Compound, Space group, Method, Remark, Bulk modulus [GPa], observed
rocksalt zirconium nitride, "Fm-3m, No. 225", r2SCAN+rVV10, -, 269, bulk modulus = 248 GPa
tetragonal CsPb2Br5, -, r²SCAN, -, 15, "bulk modulus = 11.5 GPa (tetragonal layered, high-pressure diffraction)"
bcc iron, "Im-3m, No. 229", r2SCAN+D4, -, 180, "bulk modulus = 169.8 GPa (293 K, soft iron)"
half-Heusler ZrCoSb, -, GGA-PBEsol, -, 150, bulk modulus = 135 GPa
alpha-arsenic telluride, "C2/m, No. 12", "r2SCAN+D4, Reuss's bound, as under hydrostatic pressure", -, 21, "bulk modulus = 24 GPa (powder, high-pressure X-ray diffraction)"
titanite-type CaSi2O5, C2/c, HSE06+D3, -, 187, "bulk modulus = 178.2 GPa (single crystal, single-crystal X-ray diffraction to 5.9 GPa)"
hcp lutetium, -, "PET-OMat, Reuss's bound at 300 K, on a structure that the potential relaxed and DFT didn't", -, 39, bulk modulus = 47.6 GPa (CRC handbook value)
Bi12TiO20, "I23, No. 197", LDA, -, 69, -
cubanite (CuFe2S3), Pnma, revPBE, -, 59, "bulk modulus = 55.3 GPa (orthorhombic cubanite, single crystal, 300 K, single-crystal X-ray compression)"
CoF2, P42/mnm, r2SCAN+D3, D3 may have made this false, 121, bulk modulus = 108.7 GPa
alpha-terbium, -, revTPSS, -, 41, bulk modulus = 38.7 GPa (CRC handbook value)
B2 cobalt aluminide, "Pm-3m, No. 221", vdW-DF2, -, 162, bulk modulus = 162 GPa (CsCl type)
rocksalt sodium chloride, "Fm-3m, No. 225", PBE+D3, -, 28, bulk modulus = 26.6 GPa (4.2 K)
stibnite Sb2S3, Pnma, OFR2, -, 25, bulk modulus = 26.9 GPa
antifluorite lithium oxide, -, HSE, -, 88, "bulk modulus = 75 GPa (antifluorite (alpha), powder XRD under pressure)"
rhombohedral arsenic, -, optB86b-vdW, -, 49, bulk modulus = 59 GPa
NaCl-type calcium telluride, -, LAK, -, 39, bulk modulus = 41.8 GPa (high-pressure X-ray diffraction)
rocksalt strontium oxide, -, vdW-DF-cx, -, 93, bulk modulus = 88 GPa (ultrasonics)
tetragonal thallium indium diselenide, "I4/mcm, No. 140", "PBE, Reuss's bound, as under hydrostatic pressure", -, 22, -
akimotoite (magnesium metasilicate), "R-3, No. 148", revPBE, -, 179, "bulk modulus = 212 GPa (ilmenite, adiabatic)"
Ba2YCu3O7, Pmmm, LDA, -, 148, "bulk modulus = 72.5 GPa (200 K, bulk YBCO with microcracks)"
C15 ZrMo2, -, BLYP, -, 174, bulk modulus = 200.4 GPa (longitudinal and transverse sound velocities)
pyrochlore-type lanthanum zirconate, -, revTPSS, -, 164, "bulk modulus = 171 GPa (pyrochlore, 298 K, value for fully dense material, ultrasonic pulse-echo)"
α-bismuth selenide, -, "optB88-vdW, Reuss's bound, as under hydrostatic pressure", -, 31, "bulk modulus = 32.9 GPa (powder, equation-of-state fit)"
orthorhombic perovskite lanthanum gallate, -, AM05, -, 169, bulk modulus = 165 GPa (second-order Birch-Murnaghan fit to published V-P data)
iron oxychloride (FeOCl), "Pmmn, No. 59", "rVV10, Reuss's bound, as under hydrostatic pressure", -, 34, "bulk modulus = 45 GPa (FeOCl type, 6 K, XRD equation of state)"
zircon-type terbium phosphate, -, "PBE+D3, under hydrostatic pressure", -, 142, -
bcc potassium, -, PBE+D3, -, 4, bulk modulus = 3.1 GPa (293 K)
half-Heusler hafnium nickel tin, "F-43m, No. 216", LAK, -, 122, -
Yb-211 (BaYb2CuO5), -, "PET-OMat, Reuss's bound at 300 K, on a structure that the potential relaxed and DFT didn't", -, 114, bulk modulus = 170 GPa
alpha-silver gallium oxide, "R-3m, No. 166", optB86b-vdW, -, 148, "bulk modulus = 172 GPa (delafossite, powder, high-pressure X-ray diffraction)"
bcc tantalum, -, SCAN, -, 208, "bulk modulus = 200 GPa (298 K, isothermal)"